formula	space group	case	observed	method	remark	result
MnFeAs	P-62m	-0.75% biaxial strain in the (10-10) plane	-	DFT-PBE	doubtful	electronic density of states near the Fermi level (within about 0.2 eV) 0.428 states/eV per atom; spin polarisation in the vicinity of the Fermi level -30.00 %
Al4TeSeS2	P3m1, #156	(0001)-plane biaxial strain: +1.5%	-	PBE+D3	-	lowest zone-center optical phonon frequency (negative if imaginary) 24.05 1/cm
GaAl2N3	P3m1, #156	+3% axial strain in the [0001] direction	-	DFT-PBEsol	-	cell volume per atom 11 Å³/atom
AlB2-type chromium diboride	-	at p = 4 GPa	CrB2 (P6/mmm): ordered moment 0.5 μB (for Cr, in a cycloidal order, by neutron scattering, on a very thin sample)	DFT (r2SCAN)	-	electronic density of states near the Fermi level (within about 0.2 eV) 0.378 states/eV per atom; average Fermi velocity 3.404 10⁵ m/s; spin polarisation in the vicinity of the Fermi level 67.39 %; highest spin magnetic moment among all atomic sites 2.128 μ_B
Ge4SSeTe2	Pm, #6	(001)-plane biaxial strain: -2%	-	rev-vdW-DF2	-	cell length a 4.370 angstrom; b lattice parameter 3.932 angstrom; c lattice constant 11.51 angstrom; crystal density 5.516 g/cm³; average distance from each atom to its closest neighbor 2.573 angstrom; d_min(Te–first shell) 2.759 angstrom
SrPbHfTiO6	Pmm2, #25	-3.6% axial strain in the [100] direction	-	PET-MAD-S 1.6 (machine-learned potential)	-	cell volume per atom 13 Å³/atom
HgZnSSe	R3m, #160	-	-	DFT-PBE	doubtful: it includes the strain energy of another functional's geometry	formation energy per atom -0.4 eV per atom
InGaP2	P-4m2, #115	in the InGaAs2 lattice	-	DFT-PBE	-	lowest zone-center optical phonon frequency (negative if imaginary) 83.30 1/cm
TiWO5	Pmn21, #31	(100)-plane biaxial strain: +0.75%	-	DFT-PBE	-	electron band mass 0.78 m_e
NaAgCuF4	Pc, #7	+4.5% shear deformation between [010] and [001]	-	DFT (LDA)	-	average distance from each atom to its closest neighbor 1.994 angstrom; d_min(F–first shell) 1.881 angstrom; longest center-to-vertex distance in the F coordination polyhedron 1.910 angstrom
ScGe2NbO8	I-4, #82	+2% strain along the [001] axis, no transverse cell relaxation	-	MACE-MPA-0 (machine-learned potential)	-	E_strained − E_unstrained 2.897 meV/atom; axial stress under uniaxial loading (tensile positive) 4.310 GPa
Ba3TiO5	I4/mcm, #140	at p = 4 GPa	-	hybrid DFT (HSE06)	-	theoretical direct gap Eg,dir 4.029 eV
anatase-type tin(IV) oxide	-	-	SnO2 (P42/mnm): volume 11.91 Å³/atom (diffraction)	MACE-MPA-0+D3(BJ) (machine-learned potential)	-	cell volume per atom 14 Å³/atom
CeAgCuGe2	I-4m2, #119	(001)-plane biaxial strain: +1%	-	DFT-PBE	doubtful	electronic density of states near the Fermi level (within about 0.2 eV) 1.576 states/eV per atom; spin polarisation in the vicinity of the Fermi level 78.24 %
MoWSe4	-	ultrathin sheet	-	DFT-PBE	-	cell length a 3.294 angstrom; b lattice parameter 5.955 angstrom; average distance from each atom to its closest neighbor 2.554 angstrom; thickness between the outermost atoms 3.766 angstrom
TiTaNbC3	Pm	+3% shear strain between [001] and [100]	-	SevenNet-l3i5 (machine-learned potential)	-	E_strained − E_unstrained 6.763 meV/atom; shearing stress (τ) 6.542 GPa
AgBiSeCl2	Cmcm, #63	-	-	r2SCAN+rVV10	-	theoretical VBM–CBM gap 1.4 eV
Co2Ag	I4/mmm	-3.6% biaxial strain in the (001) plane	-	DFT-PBEsol	-	net spin moment 1.0 μB/atom
R-Nb2O5	C2/m	+1% uniaxial strain along [100]	unstrained Nb2O5 (orthorhombic, Pbam): band gap 3.5 eV	rSCAN	-	theoretical direct gap Eg,dir 3.195 eV
calcium dichloride (CaCl2)	-	ultrathin sheet, -3% in-plane uniaxial strain perpendicular to the shortest lattice vector	-	r2SCAN+D3(BJ)	-	theoretical direct gap Eg,dir 6.669 eV
Hf3ZrO8	Pmm2	+0.8% biaxial strain in the (001) plane	-	DFT-PBEsol	-	theoretical direct gap Eg,dir 4.276 eV
WMoSe2Te2	P-6m2	-	-	r2SCAN+rVV10	doubtful: it includes the strain energy of another functional's geometry	formation energy per atom -0.4 eV per atom
W4GaAlC2	P-6m2, #187	+1% axial strain in the [0001] direction	-	SCAN	-	electronic density of states near the Fermi level (within about 0.2 eV) 0.547 states/eV per atom
hafnium(IV) sulfide (HfS2)	P63mc, #186	-	-	PBE+D3(BJ)	-	formation energy per atom -1.7 eV per atom